First-principles data

According to r2SCAN, Ga4AlP2As3 in Imm2 (biaxial ε∥ = -1.2%, (010) plane) (remark: doubtful) has an extinction coefficient at 589 nm of 0.090.
At the PBEsol level, the cesium manganese vanadium fluoride CsMnVF6 in P-31c shows a magnetic moment of 0.78 μB per atom.
At the PBEsol level, MgCdSe2 in I-42d shows an elastic constant C33 of 62.35 GPa, an elastic constant C44 of 21.85 GPa, a Poisson's ratio (Hill average) of 0.363, a longitudinal speed of sound in a polycrystal of 3.937 km/s, a transverse speed of sound in a polycrystal of 1.825 km/s and an elastic Debye temperature of 203.6 K.
According to r2SCAN+D3(BJ), V2CAs2 in R-3m ((0001) biaxial strain, ε∥ = +1.5%, ε⊥ = 0) has a mean distance to the nearest neighbour of 2.264 Å, a shortest distance from As to its first shell of neighbours of 2.582 Å and a longest distance from As to its first shell of neighbours of 2.582 Å.
At the HSE06 level, the scandium vanadium oxide ScV2O6 in C2/m shows a magnetic moment of 0.11 μB per atom.
At the AM05 level, intermetallic HfRhGa in P-62m (remark: doubtful) shows a density of states within about 0.2 eV of the Fermi level of 0.601 states/eV per atom.
According to HSE06+D3(BJ), Zr3S5Te in P3m1 has a density of states within about 0.2 eV of the Fermi level of 0.147 states/eV per atom.
According to LDA, intermetallic TaCoAl5 in P4/mmm has a density of states within about 0.2 eV of the Fermi level of 0.485 states/eV per atom.
According to vdW-DF-cx, intermetallic Co3CuInBi in P3m1 has a magnetic moment of 0.25 μB per atom.
At the LAK level, infinite-layer SrCuO2 ((100) biaxial strain, ε∥ = -3.6%, ε⊥ = 0) shows a density of states within about 0.2 eV of the Fermi level of 0.168 states/eV per atom and a mean Fermi velocity of 7.002 10⁵ m/s.
At the HSE06+D3 level, CFN in Pmmn shows a calculated smallest direct gap of 7.267 eV.
According to GW (G0W0@r2SCAN), MgMnSe2 in P-4m2 (-1% biaxial strain in the (001) plane) has a calculated band gap of 2.70 eV.
At the rev-vdW-DF2 level, V2MoSe4Te2 in P-6m2 shows a lattice constant a of 3.390 Å, a lattice constant c of 20.17 Å, a density of 6.362 g/cm³ and a mean distance to the nearest neighbour of 2.579 Å.
According to PBEsol+D3(BJ), intermetallic SrAu2Ga2 in P4/nmm has a density of states within about 0.2 eV of the Fermi level of 0.428 states/eV per atom.
At the PBEsol level, the hafnium titanium selenide HfTi2Se6 in C2/m shows a volume of 22.9 Å³ per atom.
At the r2SCAN level, intermetallic InZr3Bi5 in P6/mmm (remark: doubtful) shows a density of states within about 0.2 eV of the Fermi level of 0.616 states/eV per atom.
According to rev-vdW-DF2, the molybdenum sulfide MoS3 in Pnma (biaxial ε∥ = +1.2%, (001) plane) has a volume of 24.1 Å³ per atom.
According to LDA, the copper aluminum fluoride CuAlF4 in P-43m has a lowest optical phonon at the zone centre (negative if imaginary) of 67.10 cm⁻¹.
According to GFN1-xTB (tight binding), laitakarite (Bi4Se3) (uniaxial strain ε = -1.2% along [0001]) has a volume of 27.4 Å³ per atom. When unstrained Bi4Se3 (R-3m) is measured, the volume is 30.08 Å³/atom (diffraction).
According to r2SCAN, intermetallic TaNb2Co2Al7 in Cm has a lattice constant a of 13.48 Å, a lattice constant b of 5.406 Å, a lattice constant c of 4.897 Å, a density of 6.280 g/cm³, a mean distance to the nearest neighbour of 2.633 Å and a β of the conventional cell of 93.56 °.
According to r2SCAN-L, CaGe2P2 in R-3m (-0.8% biaxial strain in the (0001) plane) has a density of states within about 0.2 eV of the Fermi level of 0.068 states/eV per atom.
According to evGW@r2SCAN, the magnesium silver aluminum telluride Mg2AgAlTe4 in I-42m (biaxial ε∥ = -1%, (100) plane) has a calculated smallest direct gap of 3.310 eV.
At the PET-MAD-S 1.6+D3(BJ) (machine-learned potential) level, C28H12F4N4O2S2 in P-1 (external pressure of 2 GPa) shows a volume of 10.0 Å³ per atom. In experiments on C28H12F4N4O2S2 (P-1) at ambient pressure, the volume is 11.58 Å³/atom (298 K, diffraction).
According to r2SCAN, Sr2CrO3H in Immm (remark: not the ground state) has a volume of 12.8 Å³ per atom.
At the r2SCAN level, intermetallic CoPt2Ni5 in Cmmm shows a magnetic moment of 0.83 μB per atom.
According to PBEsol, the magnesium zinc cadmium sulfide Mg4ZnCdS6 in C2 has a volume of 17.6 Å³ per atom.
At the PBEsol level, the strontium boride SrB6 in Pm-3m shows a lowest optical phonon at the zone centre (negative if imaginary) of 161.2 cm⁻¹.
At the SCAN level, Zn3S2Se in P6_3mc (external pressure of 2 GPa) shows a median energy of the optical transitions of 6.616 eV.
According to MACE-MPA-0 (machine-learned potential), the magnesium nickel oxide MgNi2O3 in Immm has a shear modulus (Hill average) of 92.83 GPa, a Young's modulus (Hill average) of 231.8 GPa, a highest zone-centre vibration of the computed cell of 444.2 cm⁻¹, a Poisson's ratio (Hill average) of 0.248, a longitudinal speed of sound in a polycrystal of 7.130 km/s and a transverse speed of sound in a polycrystal of 4.125 km/s.
At the PBEsol level, intermetallic HfAu5 in Cmmm (cell parameters taken from HfRh5) shows a density of states within about 0.2 eV of the Fermi level of 0.486 states/eV per atom.
According to r2SCAN+D3(BJ), C4Se6 in P2_1/c (remark: doubtful: it relaxed to a cell whose proportions differ from the given one's by over 8%) has a volume of 22.1 Å³ per atom.
According to HSE06, SnSi4O9 in C2 (at 6 GPa) has a calculated band gap of 4.39 eV.